{"formula": "Ta3Zr2CrN6", "sg": "P3m1", "case": "on the lattice of Ta3Mo2CrN6", "xc": "DFT-PBEsol", "calculated band-gap energy [eV]": 0.0}
{"formula": "Si2GeO6", "sg": "No. 21", "case": "+2% biaxial strain in the (001) plane, other dimensions held", "xc": "HSE06@PBE", "calculated band-gap energy [eV]": 6.5}
{"formula": "Mg2Zn4SSe5", "sg": "P3m1", "case": "+1.6% biaxial strain in the (0001) plane, other dimensions held", "xc": "HSE06@PBE", "calculated band-gap energy [eV]": 2.4}
{"formula": "Hf4P2TeSe3Cl2", "case": "2D slab", "xc": "HSE06@PBE", "remark": "doubtful: the step to a band edge, which was taken from another method's bands, may not hold here", "calculated band-gap energy [eV]": 0.3}
{"formula": "VPtSi", "sg": "No. 216", "case": "on the lattice of VNiSi", "xc": "DFT-r2SCAN", "calculated band-gap energy [eV]": 0.0}
{"formula": "RuPdPtNi", "sg": "No. 47", "xc": "revPBE", "calculated band-gap energy [eV]": 0.0}
{"formula": "α-WO3", "sg": "No. 130", "lab value": "WO3 (monoclinic, P21/c): band gap = 2.61 eV (powder, UV-vis diffuse reflectance)", "xc": "PBE0", "calculated band-gap energy [eV]": 3.0}
{"formula": "SF4", "sg": "No. 19", "xc": "HSE06@PBE", "calculated band-gap energy [eV]": 6.5}
{"formula": "HfTi3Si4", "sg": "No. 6", "xc": "PW91", "calculated band-gap energy [eV]": 0.0}
{"formula": "YTaO4", "sg": "No. 115", "case": "at 2.5 GPa", "lab value": "YTaO4 (phase not stated) at ambient pressure: optical gap = 5.1 eV (absorbance spectrum)", "xc": "HSE06@PBE", "calculated band-gap energy [eV]": 4.4}
{"formula": "BaTiPCl", "sg": "No. 160", "case": "on the lattice of BaHfPCl", "xc": "DFT-PBE", "calculated band-gap energy [eV]": 0.0}
{"formula": "ZrSi5C6", "sg": "No. 156", "case": "on the lattice of TiSi5C6", "xc": "DFT-HSE06", "calculated band-gap energy [eV]": 1.3}
{"formula": "MgGeN2", "sg": "P3m1", "case": "-1.5% biaxial strain in the (0001) plane", "lab value": "MgGeN2 (Pna21): band gap = 4.28 eV (film, optical transmittance)", "xc": "MS2", "calculated band-gap energy [eV]": 0.5}
{"formula": "WTi3Si2Ge2", "sg": "No. 6", "case": "-1.2% biaxial strain in the (001) plane", "xc": "DFT-PBEsol", "calculated band-gap energy [eV]": 0.0}
{"formula": "Mn4N", "sg": "No. 221", "case": "+1.2% biaxial strain in the (111) plane", "xc": "DFT-PBE", "remark": "doubtful", "calculated band-gap energy [eV]": 0.0}
{"formula": "BN", "sg": "No. 187", "lab value": "optical gap = 6.04 eV (deep-UV cryogenic micro-photoluminescence of the exciton)", "xc": "B3LYP", "calculated band-gap energy [eV]": 6.1}
{"formula": "Hf2TaNi2Si3", "sg": "No. 8", "case": "-2.4% biaxial strain in the (001) plane, other dimensions held", "xc": "DFT-PBE", "calculated band-gap energy [eV]": 0.0}
{"formula": "Sn2S3Se", "sg": "No. 156", "xc": "HSE06@PBE", "calculated band-gap energy [eV]": 1.3}
{"formula": "HgS", "sg": "P63mc", "case": "started as P63mc (form 2)", "lab value": "HgS (trigonal): band gap = 2.0 eV (approximate value)", "xc": "r2SCAN+D3(BJ)", "calculated band-gap energy [eV]": 0.0}
{"formula": "BaSrF4", "sg": "No. 227", "xc": "r2SCAN+rVV10", "calculated band-gap energy [eV]": 6.8}
{"formula": "Ti2Ru4RhAl3", "sg": "No. 99", "case": "-2.25% biaxial strain in the (110) plane", "xc": "PW91", "calculated band-gap energy [eV]": 0.0}
{"formula": "SrPbTi2O6", "sg": "Pmm2", "lab value": "Pb0.5Sr0.5TiO3 (alloy): optical gap = 3.55 eV (film)", "xc": "PBE0", "calculated band-gap energy [eV]": 4.1}
{"formula": "Sc2AgTiN4", "sg": "No. 187", "case": "-1.5% biaxial strain in the (0001) plane, other dimensions held", "xc": "DFT-PBEsol", "calculated band-gap energy [eV]": 0.0}
{"formula": "CuCl", "sg": "No. 141", "case": "+2.4% uniaxial strain along [100], other dimensions held", "lab value": "unstrained CuCl (F-43m): band gap = 3.35 eV (298 K, direct)", "xc": "DFT-PBE", "calculated band-gap energy [eV]": 2.0}
{"formula": "Sb2Se2Te", "case": "2D slab, +2.25% biaxial strain in its plane", "xc": "DFT-PBEsol", "calculated band-gap energy [eV]": 0.5}
{"formula": "W2MoO9", "sg": "No. 65", "xc": "HSE06@PBE", "calculated band-gap energy [eV]": 1.9}
{"formula": "cubic SrTiO3", "case": "+2% biaxial strain in the (001) plane", "lab value": "unstrained SrTiO3 (Pm-3m): band gap = 3.2 eV (298 K)", "xc": "GW (G0W0@PBE)", "calculated band-gap energy [eV]": 3.0}
{"formula": "10H-SiC", "sg": "No. 156", "case": "-2% uniaxial strain along [0001]", "lab value": "unstrained SiC (phase not stated): band gap = 2.3 eV (298 K, one of two polymorphs)", "xc": "HSE06@PBE", "calculated band-gap energy [eV]": 2.8}
{"formula": "HfZrTi2Si8", "sg": "Cm", "case": "at 4 GPa", "xc": "DFT-PBE", "calculated band-gap energy [eV]": 0.0}
{"formula": "InGaAlP3", "sg": "No. 156", "case": "on the lattice of InGaAlAs3", "xc": "DFT-HSE06", "calculated band-gap energy [eV]": 1.5}
{"formula": "half-Heusler ScNiSb", "sg": "No. 216", "lab value": "band gap = 0.38 eV (Arrhenius fit of resistivity)", "xc": "LAK", "calculated band-gap energy [eV]": 0.4}
{"formula": "GaN", "sg": "P63/mmc", "case": "at 6 GPa", "lab value": "GaN (2H, P63mc) at ambient pressure: band gap = 3.44 eV (direct)", "xc": "GW (G0W0@PBE)", "calculated band-gap energy [eV]": 2.1}